Computed values

* MoSi2-type ZnTi₂: HISS computed electronic band gap 0.00 eV
* monoclinic SnMg₃SrN₄ (space group Cm, #8): DD-r²SCANH computed electronic band gap 2.52 eV
* trigonal GaTl₂LiF₆ (space group P3̄m1, #164): TASK computed electronic band gap 7.14 eV
* rhombohedral RhLa₂Te (space group R3̄m, #166): PBEsol+SOC computed electronic band gap 0.00 eV
* orthorhombic ordered ZnS₀.₂₅Te₀.₇₅ (space group Amm2, #38): HSE06 computed electronic band gap 1.48 eV
* B8 BaO, -3% biaxial (112̄0) strain at constant perpendicular cell length: sX-LDA computed electronic band gap 3.47 eV [expt.: unstrained BaO (Fm-3m): band gap = 4.2 eV (single crystal)]
* orthorhombic NbRb₂SeBr₃Cl₂ (space group Fmm2, #42): HSE06 computed electronic band gap 2.39 eV
* double perovskite WCa₃O₆, (100) plane strained biaxially by +2.4%: HSEsol+SOC computed electronic band gap 4.67 eV [expt.: unstrained WCa3O6 (P21/c): band gap = 3.6 eV (powder, diffuse reflectance)]
* Ag, uniaxially strained by +1% along [110]: HSE06 computed electronic band gap 0.00 eV [expt.: unstrained Ag (Fm-3m): band gap = 0 eV (a metal, no gap)]
* rhombohedral CdPbSe₂ (space group R3m, #160): HSE06 computed electronic band gap 1.69 eV
* trigonal MoNbSeTe₃ (space group P3m1, #156), (0001) plane strained biaxially by +3%: N12-SX computed electronic band gap 0.00 eV
* tetragonal Ag₂MgGeSe₄ (space group I4̄, #82), [100] axis strained by +1.6%, remaining dimensions unchanged: B1WC computed electronic band gap 1.48 eV